formula & space group & system & measured & method & remark & result \\
\hline
tetragonal Al₂SiTe & I4̄2d & temperature: 300 & - & PBEsol & - & lattice thermal conductivity in its best direction at 300 K by the Boltzmann equation in PBEsol 14.26 W/(m K); mean lattice thermal conductivity with one isotope of each element at 300 K by the Boltzmann equation in PBEsol 14.00 W/(m K); share of the heat-carrying phonons' scattering that is by four-phonon collisions at 300 K by the Boltzmann equation in PBEsol 11.0 %; free path beyond which half of the heat is carried at 300 K by the Boltzmann equation in PBEsol 212.1 nm; lattice thermal conductivity along a at 300 K by the Boltzmann equation in PBEsol 14.26 W/(m K); lattice thermal conductivity along b at 300 K by the Boltzmann equation in PBEsol 14.26 W/(m K) \\
triclinic Ni₇(PO₄)₆ & P1̄ & - & - & r2SCAN+U & the magnetic order is undecided & largest atomic moment 1.69 μB; magnetisation 0.30 T; size of the spin polarisation at Fermi level 100 %; lead of parallel spins over the best other order 2 meV per magnetic atom \\
tavorite lithium manganese hydroxyphosphate & - & - & - & r2SCAN & - & volume 10 Å³/atom \\
TaMo7 & P4/mmm & - & - & the Boltzmann equation for a metal (r2SCAN, scaled by Ziman's formula, with PBEsol's spin-orbit correction) & - & phonon-limited resistivity at 77 K by Ziman's formula in r2SCAN, with any correction for spin-orbit coupling 0.79 μΩ cm \\
cubic Ga₄Sb₃As & P4̄3m & - & GaAs0.25Sb0.75 (alloy, F-43m): thermal conductivity = 0.058 W/(cm K) (ceramic, 300 K, total, hot pressed) & r2SCAN+rVV10 & - & lattice thermal conductivity along a at 300 K by the Boltzmann equation in r2SCAN 25.83 W/(m K); lattice thermal conductivity along b at 300 K by the Boltzmann equation in r2SCAN 25.83 W/(m K); lattice thermal conductivity along c at 300 K by the Boltzmann equation in r2SCAN 25.83 W/(m K); free path beyond which half of the heat is carried at 300 K by the Boltzmann equation in r2SCAN 284.5 nm; mean lattice thermal conductivity with one isotope of each element at 300 K by the Boltzmann equation in r2SCAN 26.28 W/(m K); share of the heat-carrying phonons' scattering that is by four-phonon collisions at 300 K by the Boltzmann equation in r2SCAN 14.0 % \\
trigonal Sc₂Zr₃N₄ & P3̄m1 & - & - & PBEsol & - & density 6.03 g/cm³; energy above competing phases 40 meV/atom; states at Fermi level 0.35 per eV per atom \\
orthorhombic Ho₂Mg₃Ni₂ (010) & Cmmm & no spin & - & r2SCAN & - & surface energy 0.9 J/m2 \\
tetragonal HgBeTe₂ & I4̄2d & - & - & Boltzmann equation in the hybrid HSE06 & - & share of the lattice thermal conductivity that is tunnelling between modes at 300 K by the Boltzmann equation in HSE06 3.00 %; ratio of the best direction's lattice thermal conductivity to the worst's at 300 K by the Boltzmann equation in HSE06 1.09; lattice thermal conductivity in its worst direction at 300 K by the Boltzmann equation in HSE06 2.19 W/(m K); mean width of the phonons, as a share of their frequency, at 300 K by the Boltzmann equation in HSE06 1.90 %; mean lattice thermal conductivity in HSE06 at 300 K 2.31 W/(m K) \\
monoclinic Cu₂HgSiTe₃Se & Cm & - & - & r2SCAN+rVV10 & - & lattice thermal conductivity in its best direction at 300 K by the Boltzmann equation in r2SCAN 1.84 W/(m K) \\
GdCo2 & Fd-3m & - & - & r2SCAN, with independent particles & - & film's extinction coefficient k at 193 nm 1.98; film's refractive index n at 193 nm 1.25; thickness for an optical density of 3 at 193 nm 56 nm \\
Ba2EuCu3O7 & Pmmm & - & - & r2SCAN & - & shear modulus 64 GPa; Young's modulus 163 GPa \\
tetragonal AgAlTe₂ (silver aluminum ditelluride) & I4̄2d & - & - & HSE06, of the electrons alone, at long wavelengths & - & birefringence 0.023; refractive index 2.669 \\
tetragonal CaMgO₂ (calcium magnesium dioxide) & P4̄m2 & - & - & HSE06 & - & electronic permittivity 2.90; lowest optical vibration at Γ 222 cm⁻¹; highest vibration at Γ, with the longitudinal shift 636 cm⁻¹ \\
orthorhombic Au₄Pb₃ (001) & Cmcm & - & - & r2SCAN & - & work function 4.5 eV \\
pyrite-type magnesium ditelluride & - & - & - & r2SCAN+rVV10 & - & density 5.31 g/cm³; energy above competing phases -30 meV/atom; cohesive energy 2.99 eV/atom \\
rhombohedral Ag₃SnTe₃ (011̄2) & R3̄ & - & - & r2SCAN & - & surface energy 0.3 J/m2 \\
monoclinic Sc₂(SeO₃)₂(SeO₄) & P2₁/c & - & - & HSE06 & - & calculated least direct gap 5.73 eV \\
orthorhombic Al₅Sb₃Te₃ & Pmm2 & - & - & r2SCAN, from the elastic constants & - & longitudinal sound speed of a polycrystal 4.02 km/s; shear sound speed of a polycrystal 2.30 km/s; Debye temperature from the elastic constants 239 K \\
rhombohedral Ag₂Ta₄O₁₁ & R3̄c & - & - & r2SCAN with the gap of HSE06, with independent particles & - & film's extinction coefficient k at 633 nm 0.00; film's refractive index n at 633 nm 2.27 \\
anti-K2NiF4-type Ca₄Sb₂O & - & temperature: 300 & - & Boltzmann equation in the hybrid HSE06 & - & mean width of the phonons, as a share of their frequency, at 300 K by the Boltzmann equation in HSE06 48.28 % \\
hexagonal Cd₄In₂O₇ & P6₃/mmc & - & - & r2SCAN & - & highest vibration at Γ, without the longitudinal shift 578 cm⁻¹ \\
ScCdIn2 & P4/mmm & - & - & PBEsol & - & phonon-limited resistivity at 300 K 10 μΩ cm \\
Mg3Ir2In2 & R-3m & - & - & r2SCAN & - & bulk modulus 102 GPa \\
Cs2AgNdBr6 & Fm-3m & (111) surface & - & r2SCAN+rVV10 & 4f levels left out & ionization energy 6.2 eV \\
NiMnFeS4 & Imma & - & - & r2SCAN & - & net moment 0.1 μB/atom \\
tetragonal La₃In₄Ge & I4/mcm & - & - & r2SCAN+rVV10 & - & energy of formation -0.7 eV/atom \\
tetragonal Ca₃Mn₂Si₃O₁₂ & I4₁/a & - & - & r2SCAN+U & - & energy of formation -3.0 eV/atom \\
orthorhombic silver tantalate & - & - & AgTaO3 (R3c): volume = 12.10 Å³/atom (diffraction) & HSE06 & - & volume 12 Å³/atom \\
rhombohedral Ir₂Ge₃ (112̄3) & R3̄c & - & - & r2SCAN & - & surface energy 1.2 J/m2 \\
cubic Rb₂LiScCl₆ & Fm3̄m & - & - & HSE06 & - & calculated band gap 5.3 eV \\
CuCdAlS3 & C2221 & - & - & r2SCAN & - & energy of formation -0.9 eV/atom \\
trigonal Ca₃Al₃NbSi₂O₁₄ & P321 & - & - & G0W0 with spin-orbit coupling & - & calculated band gap 6.8 eV \\